GFN1-xTB (tight binding) predicts that Cu (Fm-3m) has a V/N of 14 Å³ per atom. Experiment gives it a volume of 11.49 Å³/atom (180 K, diffraction). PBE predicts that InAlN2 (P3m1) (+1% uniaxial strain along [0001]) has a V/N of 13 Å³ per atom. PBE gives orthorhombic Ru-Cu-Al compound RuCu₂Al₆ (Cmmm) a V/N of 17 Å³ per atom. PBEsol predicts that monoclinic LaLuTaNbO₈ (P2) (under biaxial strain of +2% in the (010) plane) has a V/N of 13 Å³ per atom. SevenNet-0 (machine-learned potential) predicts that tetragonal thallium indium gallium selenide (Tl₂InGaSe₄) (I-42m) (+1.5% uniaxial deformation along [001]) has a V/N of 29 Å³ per atom. rigid-ion Morse (force field) gives Ca2SiO4 (P-3m1) a V/N of 13 Å³ per atom. In the lab, Ca2SiO4 (P21/c) shows a volume of 12.36 Å³/atom (diffraction). rev-vdW-DF2 predicts that monoclinic Sn₂OF₂ (C2/m) has a V/N of 19 Å³ per atom. Experiment gives it a volume of 18.87 Å³/atom (diffraction). PBE predicts that rhombohedral lanthanum tungsten sulfide (La₂WS₆) (R-3) (pressure: 1.5 GPa) has a V/N of 22 Å³ per atom. SevenNet-l3i5 (machine-learned potential) gives orthorhombic Mn-Co-Ir compound MnCoIr (Imma) (remark: not the ground state) a V/N of 14 Å³ per atom. MACE-MPA-0 (machine-learned potential) gives monoclinic indium scandium aluminum oxide (InScAl₂O₆) (P2₁/c) a V/N of 11 Å³ per atom. PBEsol+U predicts that cubic Th-Dy compound ThDy (Pm-3m) (remark: not the ground state; doubtful: the cell isn't fully relaxed) has a V/N of 30 Å³ per atom. PBE predicts that cubic Mg₂Ge has a V/N of 22 Å³ per atom. PBEsol gives orthorhombic potassium scandium titanium oxide (KScTi₂O₆) (Amm2) a V/N of 12 Å³ per atom. RPBE gives tetragonal osmium technetium oxide (OsTcO₆) (P4/mmm) (pressure: 4 GPa) a V/N of 13 Å³ per atom. rev-vdW-DF2 gives orthorhombic NbSiCSn (Pmm2) a V/N of 17 Å³ per atom. PBEsol predicts that hexagonal Ba-Sn compound BaSn₅ (P6/mmm) has a V/N of 29 Å³ per atom.